Task: estimate the r²SCAN result for Li₂LuBO₄ (I4̄2m).
Answer: volumetric mass density 6.42 g/cm^3, energy relative to competing phases 97 meV per atom and energy of cohesion 5.94 eV/atom

Task: estimate the PBE result for ReMn₃ (Pm3̄n) (no spin).
Answer: heat of formation 0.13 eV/atom

Q: What does r²SCAN give for Ba₃Lu₄O₉ (R3)?
A: The fully quasi-harmonic mean linear thermal expansivity at T = 300 K computed with r2SCAN is 10.1 10⁻⁶/K and the proportion of the positive part of the thermal expansion coefficient α at 300 K cancelled by phonons with Grüneisen parameter γ < 0, from the r2SCAN functional is 0.0 %.

Q: What does PBE give for YF₅ (Cmmm)?
A: The atomic volume is 14.6 A^3/atom.

Q: What does r2SCAN+D4 give for Li₂(H₂PO₄)₂·H₂O (P1)?
A: The heat of formation is -1.79 eV/atom.

Task: estimate the r²SCAN result for MgSeO₃ (Pnma).
Answer: atomic volume 11.4 A^3/atom

Task: estimate the r²SCAN result for KSb(PO4)2 (C2/m).
Answer: shear modulus 28 GPa and Young's modulus 70 GPa

Task: estimate the r2SCAN+rVV10 result for Mn2PI (P-3m1).
Answer: heat of formation -0.63 eV/atom

Q: What does r2SCAN+U give for Cs₃NiGeO₅ (P1̄) (remark: the magnetic order is undecided)?
A: The maximum local moment m_max is 0.83 Bohr magnetons, the magnetic polarization J is 0.05 T and the energy gain of the FM state over the most stable alternative spin configuration is 0.0 meV per magnetic atom.

Q: What does r²SCAN give for BaVS₃ (P2₁/c)?
A: The volumetric mass density is 3.90 g/cm^3, the energy of cohesion is 4.67 eV/atom and the electronic density of states at the Fermi level N(E_F) is 0.20 per eV per atom.
When BaVS3 (hexagonal, P63/mmc) is measured, the density is 4.28 g/cm³ (X-ray diffraction).

Q: What does r²SCAN give for Ti₂CN (P6₃/mmc)?
A: The compression modulus is 273 GPa.

Task: estimate the PBE result for RhSbAs (P213).
Answer: volumetric mass density 8.23 g/cm^3, energy relative to competing phases 153 meV per atom, energy of cohesion 4.14 eV/atom and electronic density of states at the Fermi level N(E_F) 0.65 per eV per atom
When RhSbAs (arsenopyrite, P21/c) is measured, the density is 8.55 g/cm³ (298 K).

Task: estimate the PBE result for HfFe5 (F-43m).
Answer: volumetric mass density 9.67 g/cm^3, energy relative to competing phases 7 meV per atom, energy of cohesion 5.33 eV/atom and electronic density of states at the Fermi level N(E_F) 0.67 per eV per atom

Q: What does r²SCAN give for Rh₃Hg₄Tl₂ (I4/mcm)?
A: The volumetric mass density is 13.11 g/cm^3, the energy relative to competing phases is 4 meV per atom, the energy of cohesion is 2.53 eV/atom and the electronic density of states at the Fermi level N(E_F) is 0.39 per eV per atom.

Q: What does r²SCAN give for ScMgAl (P-62m)?
A: The net magnetic moment μ is 0.00 Bohr magnetons per atom.

Q: What does PBE give for DyPtAuIn (R-3m)?
A: The volumetric mass density is 13.49 g/cm^3 and the electronic density of states at the Fermi level N(E_F) is 0.48 per eV per atom.

Q: What does r2SCAN+rVV10 give for FeCrF₆ (R3̄)?
A: The conduction band edge spin splitting is 2.64 eV.

Task: estimate the r²SCAN result for Y2FeAl4Ge2 (I4/mmm).
Answer: heat of formation -0.59 eV/atom

Q: What does PBE give for Cs₃TaS₄ (Cmc2₁)?
A: The calculated E_g is 2.84 eV.

Task: estimate the r2SCAN+rVV10 result for Ta₄Mo₄NiSe (P4/nmm).
Answer: volumetric mass density 12.57 g/cm^3, energy of cohesion 6.78 eV/atom and electronic density of states at the Fermi level N(E_F) 0.38 per eV per atom

Q: What does HSE06 give for LiAuI4 (P21/c)?
A: The calculated E_g is 1.18 eV.

Task: estimate the r²SCAN result for Li7Rh6In3 (R-3m).
Answer: volumetric mass density 7.31 g/cm^3, energy of cohesion 3.49 eV/atom and electronic density of states at the Fermi level N(E_F) 0.38 per eV per atom

Q: What does r²SCAN give for Eu₂C₆HS (R3m)?
A: The atomic volume is 13.1 A^3/atom.

Task: estimate the r²SCAN result for SrCaHgIn₇ (P4mm).
Answer: volumetric mass density 6.68 g/cm^3, energy of cohesion 2.48 eV/atom and electronic density of states at the Fermi level N(E_F) 0.28 per eV per atom

Q: What does r²SCAN give for defect chalcopyrite CoGa₂S₄?
A: The volumetric mass density is 3.75 g/cm^3, the energy relative to competing phases is -27 meV per atom and the energy of cohesion is 3.92 eV/atom.

Task: estimate the HSE06 result for BaTeO₃ (R3m).
Answer: calculated E_g 2.85 eV
In experiments on BaTeO3 (P21/m), the band gap is 3.7 eV (powder, diffuse reflectance).

Task: estimate the r²SCAN result for NiSeS (Pmn2₁).
Answer: net magnetic moment μ 0.00 Bohr magnetons per atom

Task: estimate the r2SCAN+rVV10 result for InTaS2 (R3m).
Answer: atomic volume 20.6 A^3/atom

Task: estimate the HSEsol result for NaMgP (P4̄3m).
Answer: calculated direct gap E_g^dir 2.47 eV, volumetric mass density 2.05 g/cm^3 and energy relative to competing phases 30 meV per atom

Q: What does r2SCAN+rVV10 give for Cs₂Nb₃Tc₃S₆ (Pm)?
A: The atomic volume is 23.7 A^3/atom.

Q: What does r²SCAN give for SrO (R3m)?
A: The heat of formation is -2.84 eV/atom.
Experimentally, SrO (Fm-3m) has a formation enthalpy of -592 kJ/mol (298 K, Kubaschewski thermochemical tables).

Q: What does HSEsol give for B2 CsAu?
A: The net magnetic moment μ is 0.00 Bohr magnetons per atom.